Relaxed structures from a DFT study of interstitial Au in PbTiO3 (P4mm)

They can include metastable forms and reference structures, such as a clean host or a free molecule. Learned potentials proposed many of the starting structures, and made any amorphous part.

A periodic cell (AuO36Pb12Ti12, charge +1), relaxed in r2SCAN with forces of up to 0.31 eV/Å left:
61
Lattice="7.6846 -3.8423 4.4826 3.8423 7.6846 -4.4826 -3.8423 7.6846 4.4826" pbc="T T T"
Pb 3.728 7.629 -4.333
O 3.846 5.748 -2.715
Ti 5.785 5.725 -2.24
Ti 1.954 5.764 -2.233
O 1.876 1.83 -0.632
O 1.897 9.671 -0.587
O 1.932 5.723 -0.471
O 5.806 5.734 -0.486
Pb 3.921 3.735 0.017
Pb -0.023 7.723 0.032
Pb 7.671 3.825 0.138
Pb 3.866 7.721 0.061
Pb 7.697 7.67 0.058
Pb 0.155 11.494 0.132
Pb 3.811 11.53 0.082
O 1.928 3.723 1.369
O -0.017 5.722 1.541
O 1.925 7.66 1.523
O 3.862 5.732 1.577
O -0.019 1.927 1.717
O 3.823 1.88 1.672
O 7.742 1.885 1.696
O 5.766 3.815 1.683
O 7.681 5.741 1.673
O 5.762 7.7 1.662
O 0.012 9.573 1.672
O 3.848 9.576 1.693
O 1.859 -0.008 1.774
O 9.608 3.814 1.776
Ti 1.921 5.656 1.757
O 1.893 11.503 1.769
O 5.771 -0.044 1.911
Ti 5.809 9.66 2.004
Ti 5.77 1.869 2.128
Ti 1.896 1.952 2.147
Ti 5.765 5.752 2.062
Ti 9.597 5.776 2.132
Ti 1.92 9.553 2.132
O 1.887 5.062 3.48
O -1.921 5.79 3.822
O 5.868 9.663 3.805
O 5.757 1.918 3.88
O 1.919 2.035 3.916
O 5.753 5.823 3.851
O 1.938 9.531 3.904
O 5.762 -2.012 4.02
Au 1.983 6.933 4.248
Pb 4.448 7.926 4.394
Pb 7.627 -0.08 4.478
Pb 3.863 3.849 4.474
Pb -0.543 7.773 4.497
O 5.729 -0.009 6.129
O 3.857 1.935 6.073
O 5.817 3.832 6.132
O 1.909 3.862 6.128
O 3.832 5.694 6.227
O 5.817 7.681 6.197
O -0.021 5.726 6.266
Ti 5.775 1.909 6.521
Ti 5.7 5.731 6.558
Ti 1.908 5.726 6.734

A periodic cell (AuO36Pb12Ti12, charge +3), relaxed in HSE06 with forces of up to 0.21 eV/Å left:
61
Lattice="7.6846 -3.8423 4.4826 3.8423 7.6846 -4.4826 -3.8423 7.6846 4.4826" pbc="T T T"
O 3.844 5.706 -2.645
Au 3.844 7.681 -2.644
Ti 5.879 5.642 -2.277
O 1.909 1.917 -0.668
O 1.822 5.647 -0.552
O 5.872 5.647 -0.558
O 1.827 9.699 -0.533
Pb 0.003 3.819 0.089
Pb 7.682 3.836 0.094
Pb 3.879 3.868 0.138
Pb 0.015 7.675 0.131
Pb 7.657 7.696 0.112
Pb 3.865 11.49 0.102
Pb 0.002 11.576 0.055
Pb 3.821 7.645 0.358
O 5.759 0.029 1.64
O 3.846 1.919 1.731
O 7.675 1.911 1.703
O 5.765 3.832 1.737
O 0.012 5.745 1.715
O 7.677 5.748 1.728
O 5.77 7.66 1.717
O 0.013 9.618 1.694
O 3.831 9.604 1.704
O 1.927 11.526 1.703
O 1.977 0.004 1.831
O 0.002 1.968 1.846
O 1.916 3.845 1.77
O 9.553 3.843 1.849
O 3.836 5.745 1.768
O 1.909 7.678 1.754
Ti 5.746 9.583 2.105
Ti 9.483 1.81 2.217
Ti 5.77 1.924 2.177
Ti 2.038 2.035 2.248
Ti 5.769 5.728 2.204
Ti 1.893 5.763 2.212
Ti 9.482 5.87 2.238
Ti 1.898 9.615 2.165
O 5.793 -1.925 3.796
O -1.944 5.791 3.842
O 5.809 9.648 3.829
O 5.794 1.88 3.9
O 1.898 5.784 3.937
O 5.802 5.765 3.926
O 1.911 9.642 3.887
O 2.003 1.977 3.968
Pb 3.874 3.862 4.527
Pb -0.022 7.723 4.54
Pb 3.801 7.687 4.561
O -0.005 5.772 6.148
O 5.758 7.697 6.146
O 5.752 -0.008 6.188
O 3.855 1.942 6.184
O 5.746 3.846 6.192
O 1.951 3.854 6.176
O 3.849 5.749 6.162
Ti 5.814 1.896 6.601
Ti 1.894 5.835 6.551
Ti 5.829 5.808 6.568
Pb 3.827 3.893 7.947

A periodic cell (AuO36Pb12Ti12, charge +2, net moment 1 μB), relaxed in HSE06:
61
Lattice="7.6846 -3.8423 4.4826 3.8423 7.6846 -4.4826 -3.8423 7.6846 4.4826" pbc="T T T"
O 3.84 5.585 -2.631
Au 3.843 7.676 -2.584
Ti 5.851 5.669 -2.297
O 1.887 1.908 -0.663
O 1.826 5.668 -0.571
O 5.87 5.67 -0.582
O 1.833 9.684 -0.553
Pb 0.005 3.819 0.117
Pb 7.685 3.841 0.122
Pb 3.876 3.877 0.135
Pb 0.022 7.675 0.131
Pb 7.656 7.689 0.11
Pb 3.856 11.488 0.102
Pb 0.001 11.572 0.089
Pb 3.829 7.654 0.353
O 5.732 0.012 1.657
O 7.659 1.866 1.684
O 3.864 1.97 1.701
O 5.795 3.847 1.735
O 1.957 3.861 1.732
O 0.009 5.739 1.721
O 7.669 5.802 1.708
O 1.913 7.678 1.736
O 5.768 7.677 1.714
O 0.009 9.625 1.702
O 3.84 9.594 1.704
O 1.963 11.511 1.685
O 2.101 0.009 1.835
O 3.852 5.762 1.751
O 0.002 2.083 1.857
O 9.424 3.841 1.863
Ti 5.75 9.589 2.118
Ti 9.506 1.836 2.199
Ti 5.768 1.928 2.171
Ti 2.017 2.012 2.221
Ti 5.784 5.739 2.203
Ti 1.902 5.754 2.201
Ti 9.51 5.845 2.218
Ti 1.903 9.623 2.166
O 5.795 -1.951 3.808
O -1.966 5.797 3.846
O 5.822 9.661 3.846
O 5.788 1.903 3.896
O 2.007 1.984 3.938
O 1.911 5.76 3.925
O 5.806 5.755 3.927
O 1.915 9.64 3.886
Pb 3.865 3.852 4.521
Pb -0.025 7.719 4.577
Pb 3.8 7.686 4.581
O 0.006 5.722 6.13
O 5.714 7.678 6.137
O 5.72 0.008 6.173
O 3.848 1.962 6.184
O 1.958 3.84 6.178
O 5.738 3.843 6.193
O 3.836 5.724 6.168
Ti 5.804 1.891 6.6
Ti 1.881 5.813 6.558
Ti 5.817 5.808 6.568
Pb 3.841 3.894 8.035

A periodic cell (AuO36Pb12Ti12, charge +1), relaxed in HSE06 with forces of up to 0.15 eV/Å left:
61
Lattice="7.6846 -3.8423 4.4826 3.8423 7.6846 -4.4826 -3.8423 7.6846 4.4826" pbc="T T T"
O 3.82 5.766 -2.894
Ti 5.754 5.724 -2.632
O 5.763 5.616 -0.829
O 1.877 5.76 -0.698
Au 5.762 7.673 -0.683
O 1.869 2.077 -0.578
O 1.904 9.521 -0.566
Pb 11.448 3.893 0.014
Pb 0.127 3.925 0.082
Pb 3.894 3.947 0.074
Pb 7.663 3.93 0.075
Pb 3.896 11.406 0.119
Pb -0.049 11.46 0.081
Pb 3.267 7.631 0.206
Pb -0.177 7.669 0.208
O 1.923 0.021 1.295
O 5.747 0.014 1.646
O -0.003 1.904 1.622
O 3.846 1.941 1.573
O 7.674 1.937 1.611
O 1.895 3.872 1.618
O 5.766 3.89 1.634
O 1.9 11.499 1.609
O 9.619 3.86 1.684
O 7.715 5.792 1.696
O -0.034 9.629 1.745
O 3.803 9.574 1.732
O -0.01 5.744 1.79
O 3.797 5.759 1.751
Ti 1.923 1.956 1.903
O 1.816 7.67 1.905
Ti 9.587 1.938 2.033
Ti 5.776 1.975 2.027
O 5.734 7.668 2.043
Ti 9.605 5.72 2.181
Ti 5.771 5.801 2.22
Ti 5.754 9.534 2.248
Ti 1.893 9.658 2.209
Ti 1.901 5.715 2.276
Ti -1.913 5.758 2.306
O 1.951 2.056 3.692
O 5.737 -1.892 3.792
O 5.792 1.977 3.782
O 5.802 5.629 3.942
O 1.924 9.734 3.927
O 1.945 5.638 3.991
O -1.927 5.68 4.02
O 5.731 9.659 3.967
Pb 0.06 7.711 4.52
Pb 4.457 0.037 4.572
Pb 3.847 7.682 4.587
Pb 3.83 3.772 4.673
O 0 5.76 6.068
O 5.724 7.686 6.119
O 1.91 3.797 6.183
O 3.84 5.749 6.164
O 5.856 -0.011 6.314
O 3.878 1.884 6.261
O 5.768 3.83 6.316
Ti 1.912 5.746 6.528
Ti 5.737 5.799 6.66

A periodic cell (AuO36Pb12Ti12, charge +3), relaxed in DD-RSH-CAM:
61
Lattice="7.6846 -3.8423 4.4826 3.8423 7.6846 -4.4826 -3.8423 7.6846 4.4826" pbc="T T T"
O 3.845 5.72 -2.635
Au 3.846 7.681 -2.643
Ti 5.88 5.642 -2.277
O 1.903 1.91 -0.691
O 1.814 5.638 -0.566
O 5.88 5.638 -0.57
O 1.821 9.708 -0.544
Pb 0.009 3.826 0.108
Pb 7.673 3.839 0.114
Pb 0.015 7.676 0.147
Pb 7.66 7.697 0.126
Pb 3.864 11.493 0.117
Pb 0.004 11.571 0.073
Pb 3.879 3.866 0.16
Pb 3.819 7.644 0.381
O 5.76 0.029 1.637
O 3.846 1.922 1.736
O 7.675 1.908 1.706
O 5.767 3.834 1.735
O 0.012 5.747 1.714
O 7.679 5.752 1.733
O 5.769 7.66 1.713
O 0.013 9.616 1.691
O 3.83 9.602 1.7
O 1.93 11.527 1.706
O 1.964 0.005 1.844
O 1.918 3.844 1.776
O 3.837 5.75 1.768
O 1.912 7.677 1.755
O 0.004 1.955 1.86
O 9.567 3.842 1.86
Ti 5.745 9.582 2.097
Ti 9.482 1.807 2.215
Ti 5.769 1.922 2.174
Ti 5.772 5.729 2.203
Ti 1.891 5.76 2.212
Ti 9.482 5.871 2.238
Ti 1.896 9.618 2.161
Ti 2.04 2.037 2.254
O 5.8 -1.93 3.771
O -1.948 5.794 3.822
O 5.814 9.653 3.806
O 5.797 1.876 3.886
O 1.893 5.787 3.927
O 5.805 5.765 3.914
O 1.908 9.642 3.873
O 2.008 1.98 3.962
Pb 3.874 3.861 4.52
Pb -0.022 7.725 4.559
Pb 3.801 7.688 4.574
O -0.007 5.771 6.15
O 5.756 7.697 6.149
O 5.751 -0.01 6.191
O 3.854 1.95 6.182
O 5.738 3.844 6.189
O 1.96 3.852 6.174
O 3.848 5.74 6.159
Ti 1.89 5.833 6.54
Ti 5.813 1.893 6.594
Ti 5.829 5.809 6.559
Pb 3.826 3.897 7.948

A periodic cell (AuO36Pb12Ti12, charge +2, net moment 1 μB), relaxed in DD-RSH-CAM with forces of up to 0.15 eV/Å left:
61
Lattice="7.6846 -3.8423 4.4826 3.8423 7.6846 -4.4826 -3.8423 7.6846 4.4826" pbc="T T T"
O 3.841 5.591 -2.629
Au 3.843 7.678 -2.576
Ti 5.853 5.667 -2.295
O 1.882 1.902 -0.685
O 1.821 5.662 -0.584
O 5.875 5.665 -0.593
O 1.829 9.689 -0.564
Pb 0.007 3.819 0.136
Pb 7.685 3.842 0.142
Pb 0.024 7.675 0.145
Pb 7.656 7.688 0.125
Pb 3.854 11.487 0.117
Pb 0.003 11.575 0.108
Pb 3.876 3.878 0.151
Pb 3.827 7.653 0.371
O 5.733 0.011 1.657
O 7.659 1.866 1.687
O 3.864 1.971 1.705
O 5.794 3.848 1.736
O 1.959 3.861 1.737
O 0.009 5.739 1.72
O 7.669 5.803 1.713
O 1.915 7.678 1.736
O 5.766 7.677 1.713
O 0.009 9.625 1.7
O 3.84 9.592 1.703
O 1.965 11.51 1.689
O 2.096 0.009 1.84
O 3.853 5.764 1.752
O 0.003 2.081 1.862
O 9.43 3.841 1.868
Ti 5.75 9.588 2.111
Ti 9.505 1.833 2.199
Ti 5.768 1.927 2.171
Ti 2.018 2.013 2.223
Ti 5.784 5.741 2.203
Ti 1.901 5.754 2.201
Ti 9.509 5.847 2.219
Ti 1.902 9.622 2.165
O 5.8 -1.956 3.786
O -1.969 5.8 3.826
O 5.825 9.664 3.825
O 5.788 1.902 3.883
O 2.011 1.988 3.928
O 1.909 5.76 3.913
O 5.806 5.755 3.915
O 1.914 9.639 3.873
Pb 3.864 3.85 4.523
Pb -0.028 7.719 4.597
Pb 3.799 7.688 4.596
O 0.006 5.722 6.133
O 5.714 7.678 6.14
O 5.719 0.008 6.175
O 3.847 1.966 6.181
O 1.963 3.839 6.175
O 5.733 3.843 6.189
O 3.835 5.719 6.165
Ti 5.803 1.891 6.595
Ti 1.881 5.811 6.55
Ti 5.817 5.807 6.56
Pb 3.841 3.895 8.032

A periodic cell (AuO36Pb12Ti12, charge +1), relaxed in DD-RSH-CAM:
61
Lattice="7.6846 -3.8423 4.4826 3.8423 7.6846 -4.4826 -3.8423 7.6846 4.4826" pbc="T T T"
O 3.819 5.758 -2.903
Ti 5.756 5.703 -2.644
O 5.768 5.579 -0.867
O 1.887 5.778 -0.717
Au 5.766 7.663 -0.679
O 1.863 2.072 -0.585
O 1.918 9.501 -0.582
Pb 11.464 3.891 0.038
Pb 0.129 3.927 0.091
Pb 3.909 3.949 0.085
Pb 7.659 3.929 0.09
Pb 3.908 11.402 0.127
Pb -0.058 11.459 0.099
Pb 3.285 7.634 0.212
Pb -0.186 7.673 0.221
O 1.922 0.025 1.312
O 5.743 0.015 1.641
O -0.007 1.916 1.613
O 3.846 1.949 1.565
O 7.671 1.939 1.615
O 1.892 3.884 1.605
O 5.767 3.892 1.635
O 1.898 11.485 1.591
O 9.626 3.861 1.679
O 7.717 5.783 1.708
O -0.034 9.624 1.746
O 3.807 9.573 1.74
O -0.013 5.747 1.797
O 3.8 5.759 1.759
Ti 1.924 1.971 1.9
O 1.827 7.67 1.881
Ti 9.588 1.94 2.029
Ti 5.771 1.974 2.025
O 5.744 7.669 2.041
Ti 9.608 5.719 2.178
Ti 5.772 5.802 2.229
Ti 1.895 9.653 2.207
Ti 1.902 5.719 2.272
Ti -1.915 5.76 2.314
Ti 5.754 9.532 2.259
O 1.955 2.079 3.663
O 5.721 -1.87 3.778
O 5.777 1.959 3.764
O 5.805 5.638 3.937
O 1.922 9.735 3.912
O 1.947 5.637 3.975
O -1.928 5.691 4.019
O 5.729 9.643 3.965
Pb 0.045 7.708 4.542
Pb 4.441 0.038 4.59
Pb 3.845 7.682 4.614
Pb 3.819 3.774 4.692
O 0.004 5.753 6.058
O 5.722 7.684 6.13
O 1.912 3.797 6.182
O 3.837 5.751 6.172
O 5.839 -0.004 6.307
O 3.879 1.894 6.281
O 5.769 3.831 6.315
Ti 1.907 5.749 6.528
Ti 5.735 5.802 6.664
